Computed values

Hf2TaNb2N5 (Imm2) / SevenNet-0 (machine-learned potential) / highest zone-centre vibration of the computed cell 489.8 cm⁻¹
monoclinic BaTa3O6 (Cm, monoclinic), neutral native tantalum interstitial, supercell size: 30 atoms / GGA-PBEsol / density of states within about 0.4 eV of the Fermi level 0.311 states/eV per atom
trigonal Nb2C (P-3m1, trigonal), nitrogen replacing carbon, x_N = 16.7% / GGA-PBE / density of states within about 0.4 eV of the Fermi level 0.448 states/eV per atom
tetragonal Ba3ZrHf2O9 (P4/mmm, tetragonal), bismuth replacing hafnium, 1 out of 4 / AM05 / calculated widest gap near the Fermi level 1.521 eV / calculated gap between filled and empty levels 0.000 eV
delafossite CuInO2 (R-3m, rhombohedral), neutral native copper interstitial, biaxially strained by -2% in the (0001) plane, supercell of 28 atoms, pure-element chemical potentials / PBE+D4 (remark: doubtful: it includes the strain energy of another functional's geometry) / formation energy 2.02 eV
SnGe2O6 (C2), Bi substituting for Sn, 1 in 4 / r²SCAN / substitution energy 2.57 eV
zincblende SiGe / GGA-PBE / volume 22.1 Å³/atom
FeNi (R-3m), neutral Fe vacancy, 32-atom cell, Ni-rich / r2SCAN+rVV10 (remark: doubtful: it includes the strain energy of another functional's geometry) / formation energy 1.58 eV
Cr2ICl5, two-dimensional crystal / revPBE / largest spin moment on one atom 3.201 μB
rhombohedral Mg3Al2O6 (R3m, rhombohedral), gallium replacing magnesium (site 2 of 3), 1 out of 12 / GGA-PBE / calculated widest gap near the Fermi level 3.157 eV / calculated gap between filled and empty levels 0.000 eV
tetragonal BaSrTe2 (P4/mmm, tetragonal) / GGA-PBEsol / highest zone-centre vibration of the computed cell 121.7 cm⁻¹ / energy of mixing from BaTe and SrTe in the Fm-3m structure 22.88 meV/atom
WC-type NbN (P-6m2), (11-20) surface, 8.8 Å film / GGA-PBEsol / surface energy 3.22 J/m2
monoclinic InAlS3 (Cm, monoclinic) / PBE+D3 / calculated band gap 1.11 eV
rhombohedral La2YScO6 (R3, rhombohedral) / r²SCAN (remark: doubtful: it includes the strain energy of another functional's geometry) / energy of mixing from Y3ScO6 and La3ScO6 in the R3 structure -48.63 meV/atom
orthorhombic Y2Al2GeSi (010) (Amm2, orthorhombic), d_slab = 6.0 Å / GGA-PBE (remark: doubtful: it includes the strain energy of another functional's geometry) / surface energy 1.28 J/m2
4H-SnS2 (P63mc), N substituting for S (site 1 of 2), 1 in 16 / PBE+D3(BJ) / net spin moment of the cell 1.002 μB / largest spin moment on one atom 0.525 μB
tetragonal BaFe2PAs (I4mm, tetragonal) / GGA-PBEsol / lattice constant a 3.832 Å / lattice constant c 12.31 Å / density 6.519 g/cm³ / mean distance to the nearest neighbour 2.428 Å / shortest distance between two atoms 2.172 Å
trigonal CoCu (10-10) (P-3m1, trigonal), d_slab = 6.5 Å / GGA-PBEsol / work function 4.83 eV
monoclinic Hf2S3Se (Cm, monoclinic) / MACE-MPA-0+D3(BJ) (machine-learned potential) / formation energy -1.62 eV/atom
LuS (P63/mmc), (10-10) surface, 15.7 Å film / vdW-DF2 / work function 3.41 eV
tetragonal In2WO6 (001) (P4_2/mnm, tetragonal), d_slab = 9.6 Å / WC / electron affinity 3.52 eV
chalcopyrite MgSnP2 / PBE+D3 / volume 25.3 Å³/atom
orthorhombic CeLaTe6 (Amm2, orthorhombic), two-dimensional crystal, layer count 1 / r²SCAN / work function 5.04 eV
triclinic CuMnO2 (P-1, triclinic) / GGA-PBEsol / lattice constant a 2.840 Å / lattice constant b 3.078 Å / lattice constant c 5.867 Å; vs observed: a = 5.575, b = 2.88, c = 5.893 Å (triclinic distorted delafossite, C-1 setting, 2 K, neutron powder diffraction, on the paper's own axes)
monoclinic HfZrO4 (P2_1/m, monoclinic) / SevenNet-l3i5 (machine-learned potential) / formation energy -3.40 eV/atom
Ge-III / GGA-PBEsol / calculated band gap 0.50 eV
SrCd2Sb2, thin film exposing the (11-20) face, ≈9 Å thick, Sb → P substitution at the outermost Sb sites / PBE+D3(BJ) / calculated band gap 0.46 eV
WC-type TaN, neutral nitrogen vacancy, supercell size: 36 atoms, chemical potential limit: Ta-rich / GGA-PBEsol / formation energy 2.49 eV
rhombohedral Al4C3 (11-20) (R-3m, rhombohedral), d_slab = 6.6 Å / PET-OMat-S (machine-learned potential) / surface energy 1.81 J/m2
Nb2Mo2Se5Te3 (Pm) / r2SCAN+rVV10 / density of states within about 0.4 eV of the Fermi level 0.408 states/eV per atom
orthorhombic Na2MnCl4 (010) (Pbam, orthorhombic), d_slab = 17.6 Å / GGA-PBEsol / calculated band gap 1.82 eV
hexagonal LiYGa4 (11-20) (P-6m2, hexagonal), d_slab = 8.7 Å / GGA-PBEsol / work function 4.26 eV